{"compound": "(001)-oriented Ti₅Co₆Ni surface", "space_group": "Immm", "system": "film thickness 17.8 Å", "method": "DFT-HSE06", "work function [eV]": 4.5}
{"compound": "germanium monosulfide (GeS)", "system": "Cu dopant on a Ge site (CuGe) in a sheet, 1 in every 16 substituted", "method": "HISS", "calculated widest gap near the Fermi level [eV]": 2.513, "calculated gap between filled and empty levels [eV]": 0.849, "net spin moment of the cell [μB]": 1, "largest spin moment on one atom [μB]": 0.413}
{"compound": "(11-20)-oriented InGa₄PSb₄ surface", "space_group": "R3m", "system": "film thickness 6.4 Å", "method": "DFT-HSE06", "remark": "doubtful: it includes the strain energy of another functional's geometry", "surface energy [J/m2]": 0.5}
{"compound": "HfZrAg", "space_group": "P4/nmm", "system": "Zn substituting for Ag, 1 in 8", "method": "HSE12", "density of states within about 0.4 eV of the Fermi level [states/eV per atom]": 0.671}
{"compound": "Cu3Si2", "space_group": "R-3m", "system": "(10-11) surface, 4.6 Å film", "method": "HISS", "work function [eV]": 4.4}
{"compound": "B2 IrAl", "system": "Au dopant on an Al site (AuAl), 1 in every 16 substituted", "method": "MACE-MPA-0 (machine-learned potential)", "substitution energy [eV]": 3.4}
{"compound": "TaCrGaC", "space_group": "P-6m2", "system": "neutral Ga-on-Cr antisite, 32-atom cell, from the pure elements", "method": "DFT-r2SCAN", "formation energy [eV]": 2.0}
{"compound": "Mg₂Pb₂SnS₅", "space_group": "R3m", "system": "neutral S vacancy defect (VS) (site 5 of 5), 30-atom simulation cell", "method": "DFT (LDA)", "calculated widest gap near the Fermi level [eV]": 0.352, "calculated gap between filled and empty levels [eV]": 0.352}
{"compound": "hexagonal zinc indium sulfide", "space_group": "P6₃mc", "method": "r2SCAN+D3(BJ)", "volume [Å³/atom]": 23, "experiment": "volume 22.63 Å³/atom (diffraction)"}
{"compound": "Sc₃Ga₄AlAs₈", "space_group": "Pm", "method": "DFT-r2SCAN", "electron effective mass [m_e]": 0.10}
{"compound": "K₂Mg₂CuAgSe₄", "space_group": "P-1", "method": "MGGAC", "hole mass (harmonic mean over directions) [m_e]": 0.922}
{"compound": "(11-20)-oriented YZrB₄ surface", "space_group": "P6/mmm", "system": "film thickness 4.8 Å", "method": "HSEsol", "work function [eV]": 3.6}
{"compound": "(11-20)-oriented PdNiIn₃ surface", "space_group": "P-3m1", "system": "film thickness 8.9 Å", "method": "HSE12s", "remark": "doubtful: it includes the strain energy of another functional's geometry", "surface energy [J/m2]": 1.0}
{"compound": "Na₂PbCdCl₆", "space_group": "R3", "system": "Mg dopant on a Na site (MgNa) (site 1 of 2), 1 in every 8 substituted", "method": "PET-MAD-S 1.6 (machine-learned potential)", "substitution energy [eV]": 0.0}
{"compound": "InAuZrTe3", "space_group": "P21/m", "system": "(010) surface, 4.1 Å film", "method": "DFT-HSE06", "calculated smallest direct gap [eV]": 1.785}
{"compound": "TaNbO₅", "space_group": "C2", "system": "N dopant on an O site (NO) (site 2 of 6), 10% N substitution", "method": "DFT-r2SCAN", "net spin moment of the cell [μB]": 1}
{"compound": "TaPd₂Zn", "space_group": "P4/mmm", "method": "DFT-PBEsol", "density of states within about 0.2 eV of the Fermi level [states/eV per atom]": 0.474, "mean Fermi velocity [10⁵ m/s]": 5.362, "shear modulus (Hill average) [GPa]": 80.95, "Young's modulus (Hill average) [GPa]": 213.3, "elastic constant C11 [GPa]": 333.0, "elastic constant C12 [GPa]": 103.6}
{"compound": "PbTi3O7", "space_group": "P21/m", "system": "In substituting for Pb, 1 in 4", "method": "r2SCAN+rVV10", "net spin moment of the cell [μB]": 0.998, "largest spin moment on one atom [μB]": 0.131}
{"compound": "(110)-oriented CsVSe₃ surface", "space_group": "C222₁", "system": "film thickness 19.4 Å", "method": "DFT (LDA)", "remark": "doubtful: it includes the strain energy of another functional's geometry", "surface energy [J/m2]": 0.2}
{"compound": "InGa₇Te₃Se₅", "space_group": "P3m1", "system": "P dopant on a Se site (PSe) (site 3 of 5), 1 in every 15 substituted", "method": "rVV10", "substitution energy [eV]": 1.1}
{"compound": "HfZr₃Se₆Te₂", "space_group": "P3m1", "system": "Cl dopant on a Se site (ClSe) (site 2 of 6), 1 in every 24 substituted", "method": "optB88-vdW", "density of states within about 0.4 eV of the Fermi level [states/eV per atom]": 0.248}
{"compound": "HfTa2C2", "space_group": "Immm", "system": "(010) surface, 4.3 Å film", "method": "r2SCAN+D3(BJ)+SOC", "density of states within about 0.2 eV of the Fermi level [states/eV per atom]": 0.519}
{"compound": "(100)-oriented Na₂LiPSe₄ surface", "space_group": "I-4", "system": "film thickness 3.6 Å", "method": "DFT-PBEsol", "ionization potential [eV]": 5.5}
{"compound": "Cu₈AgPd₅In₆Sn₄", "space_group": "Pm", "method": "DFT-r2SCAN", "density of states within about 0.4 eV of the Fermi level [states/eV per atom]": 0.358}